Calculated properties

[HSE06 hybrid DFT] HgMg4SeTe4 (space group Cm, no. 8), at p = 4.5 GPa: volume = 29.5 Å3/atom
[DFT-LDA] LaHfSbO6 (space group P312, no. 149): volume = 14.0 Å3/atom
[r2SCAN meta-GGA] NbWCN (space group Pm, no. 6), -0.5% (001) biaxial strain: volume = 12.8 Å3/atom
[r2SCAN meta-GGA] IrRhSi2 (space group P21/m, no. 11): volume = 13.9 Å3/atom
[DFT (PBEsol)] BaCu2O2 (space group I41/amd, no. 141), +1.5% (110) biaxial strain: volume = 16.3 Å3/atom [observed: unstrained BaCu2O2 (I41/amd): volume 16.48 Å³/atom (diffraction)]
[r2SCAN meta-GGA] TiIrGa (space group P63/mmc, no. 194): volume = 14.7 Å3/atom
[r2SCAN meta-GGA] Pt4Co4Ge (space group I4/mmm, no. 139): volume = 13.3 Å3/atom
[DFT (PBEsol)] TiW3S6Se2 (space group R-3m, no. 166): volume = 17.8 Å3/atom
[GFN1-xTB (tight binding)] GeC (space group P3m1, no. 156), -2% (0001) biaxial strain (remark: doubtful: it relaxed to a cell whose proportions differ from the given one's by over 8%): volume = 12.8 Å3/atom
[rev-vdW-DF2] TaS2 (space group R-3m): volume = 19.6 Å3/atom [observed: TaS2 (Fmm2): volume 35.06 Å³/atom (diffraction)]
[HSE06 hybrid DFT] Ag2CuAl2 (space group I4/mmm, no. 139): volume = 15.8 Å3/atom
[r2SCAN meta-GGA] SrMg2SnGe (space group I4mm): volume = 25.6 Å3/atom
[Stillinger-Weber (force field)] HgZn4S5 (space group I-4, no. 82): volume = 20.8 Å3/atom
[MACE-MPA-0 (machine-learned potential)] Ge3Se4 (space group C2/m, no. 12), +1.6% (010) biaxial strain: volume = 24.1 Å3/atom
[DFT (PBEsol)] spinel Ni2GeO4, at p = 7.5 GPa: volume = 9.5 Å3/atom
[r2SCAN meta-GGA] Ti4PbSiN2 (space group P-6m2, no. 187): volume = 13.7 Å3/atom